{"compound": "Zn₄Si", "space_group": "I4̄2m", "method": "GGA-PBEsol", "heat of formation [eV atom⁻¹]": 0.28}
{"compound": "L12 Rh₃Ti", "system": "+3% uniaxial strain along [001], other dimensions held", "method": "r²SCAN", "remark": "without LO-TO splitting", "highest Γ-point phonon frequency [cm-1]": 205}
{"compound": "C15 YIr2", "space_group": "Fd-3m", "method": "HSE", "heat of formation [eV atom⁻¹]": -0.89, "experiment": "formation enthalpy -178 kJ/mol (give or take 0.029, by direct-synthesis calorimetry)"}
{"compound": "Al₂CuSe₃Br", "space_group": "Cm", "method": "LDA", "V/N [Å³/atom]": 23.3}
{"compound": "CdTiSeO6", "space_group": "P312", "system": "on the lattice of CdTiTeO6", "method": "r²SCAN", "remark": "without LO-TO splitting", "highest Γ-point phonon frequency [cm-1]": 662}
{"compound": "AuAsSe", "space_group": "Cm", "method": "HSE06+D3(BJ)", "heat of formation [eV atom⁻¹]": 0.10}
{"compound": "AlGa₅Sb₄As₂", "space_group": "P3m1", "method": "r²SCAN", "remark": "without LO-TO splitting", "highest Γ-point phonon frequency [cm-1]": 344}
{"compound": "Sr₄AsBiO", "space_group": "I4mm", "method": "r²SCAN", "V/N [Å³/atom]": 29.9}
{"compound": "Ge₃Si₇", "space_group": "Imm2", "method": "r²SCAN", "V/N [Å³/atom]": 20.9}
{"compound": "NiCdC₂O₆", "space_group": "R3̄", "method": "HSE", "calculated band-gap energy [eV]": 5.09}
{"compound": "Mg₂SeTe", "space_group": "I4̄2d", "system": "+1.2% biaxial strain in the (001) plane", "method": "mTASK", "calculated band-gap energy [eV]": 4.93}
{"compound": "Ca₂O₂BrCl", "space_group": "C2/m", "method": "HSE06+D3(BJ)", "shear modulus (VRH average) [GPa]": 13.39, "Young's modulus E in the Hill approximation [GPa]": 35.25, "maximum phonon frequency at Γ (simulation cell) [cm-1]": 957.6, "mixing energy relative to CaOCl and CaOBr in the C2/m structure [meV/atom]": -0.516, "Poisson's ratio νH in the Hill approximation": 0.317}
{"compound": "Ge₅C", "space_group": "P2₁", "method": "r²SCAN", "V/N [Å³/atom]": 17.4}
{"compound": "Pt₄VMnMo₂", "space_group": "Cmmm", "method": "SevenNet-l3i5 (machine-learned potential)", "heat of formation [eV atom⁻¹]": -0.39}
{"compound": "SnPb₄Se₂Te₃", "space_group": "R3m", "system": "-1.5% biaxial strain in the (0001) plane", "method": "HSEsol+SOC", "calculated band-gap energy [eV]": 0.00}
{"compound": "Ga₃GeCN₃", "space_group": "Pm", "system": "at 1.5 GPa", "method": "r²SCAN", "V/N [Å³/atom]": 11.4}
{"compound": "Cd2Hg3Zn3S8", "space_group": "P3m1", "method": "HSE", "calculated minimum direct energy gap [eV]": 1.293}
{"compound": "AlAuSe₂", "space_group": "P2/c", "method": "sX-LDA", "calculated band-gap energy [eV]": 1.47}
{"compound": "Ge2STe", "space_group": "Pmn21", "method": "r2SCAN+rVV10", "unit-cell parameter a [Å]": 3.880, "cell parameter along the b axis [Å]": 11.02, "unit-cell parameter c [Å]": 4.654, "ρ [g/cc]": 5.090, "mean nearest-neighbour (NN) spacing [Å]": 2.558}
{"compound": "W2VC2Si", "space_group": "Cm", "method": "GGA-PBEsol", "density of states N(E) averaged over approximately EF ± 0.2 eV [states/eV per atom]": 0.542, "shear modulus (VRH average) [GPa]": 111.8, "Young's modulus E in the Hill approximation [GPa]": 289.4, "directionally averaged bare plasma frequency [eV]": 3.304, "bulk resistivity × MFP, directional mean [10⁻¹⁶ Ω m²]": 12.69, "Poisson's ratio νH in the Hill approximation": 0.294}
{"compound": "CdI2-type silicon(IV) sulfide", "space_group": "P3̄m1", "system": "+1% uniaxial strain along [11-20], other dimensions held", "method": "r2SCAN+D3(BJ)", "mean nearest-neighbour (NN) spacing [Å]": 2.296, "shortest center-to-vertex distance in the Si coordination polyhedron [Å]": 2.296, "distance from silicon to the furthest atom in its first coordination sphere [Å]": 2.310}
{"compound": "SnRhCo₂Y₂", "space_group": "C2/m", "method": "GGA-PBEsol", "heat of formation [eV atom⁻¹]": -0.45}
{"compound": "AlW₂Sb₃", "space_group": "P4̄m2", "method": "MACE-MPA-0 (machine-learned potential)", "remark": "without LO-TO splitting", "highest Γ-point phonon frequency [cm-1]": 305}
{"compound": "W₅Ta₃", "space_group": "Cmmm", "method": "HSE", "remark": "without LO-TO splitting", "highest Γ-point phonon frequency [cm-1]": 212}
{"compound": "AlIn₄N₄As", "space_group": "Imm2", "method": "r²SCAN", "ρ [g/cc]": 6.156, "mean nearest-neighbour (NN) spacing [Å]": 2.150, "unit-cell parameter a [Å]": 3.512, "cell parameter along the b axis [Å]": 3.671, "unit-cell parameter c [Å]": 25.83, "average distance from the N site to its 4 nearest neighbors [Å]": 2.155}
{"compound": "MnFrBr₃", "space_group": "P6₃/mmc", "method": "optB86b-vdW+U", "remark": "not the ground state", "highest spin moment of any atom [μB]": 4.582}
{"compound": "AlCoMn₂", "space_group": "P4mm", "method": "r²SCAN", "V/N [Å³/atom]": 12.9}
{"compound": "PdSrSi", "space_group": "P6₃/mmc", "method": "HSE", "calculated band-gap energy [eV]": 0.00}
{"compound": "β-cristobalite-type GeO2", "space_group": "I-42d", "method": "r²SCAN", "lowest ω_opt(Γ) (< 0 if imaginary) [cm-1]": 149.4, "isotropic average of the lattice thermal conductivity tensor at 300 K [W/m-K]": 11.26, "lattice thermal conductivity κ⊥ (normal to c) at 300 K [W/m-K]": 12.69, "lattice thermal conductivity (κxx + κyy + κzz)/3 at 300 K with one isotope per element [W/m-K]": 11.42, "experiment": "GeO2 (P42/mnm): thermal conductivity 52.9 W/(m K) (film, 1100 nm, along c, 300 K, time-domain thermoreflectance)"}
{"compound": "HgPb₂S₃", "space_group": "C2/m", "method": "GGA-PBEsol", "bulk modulus K [GPa]": 48}
{"compound": "AlSiO3", "space_group": "P-31m", "method": "HSE", "heat of formation [eV atom⁻¹]": -2.81}
{"compound": "Al₃Ag₄", "space_group": "Immm", "system": "-2% biaxial strain in the (001) plane", "method": "PET-MAD-S 1.6 (machine-learned potential)", "V/N [Å³/atom]": 16.2}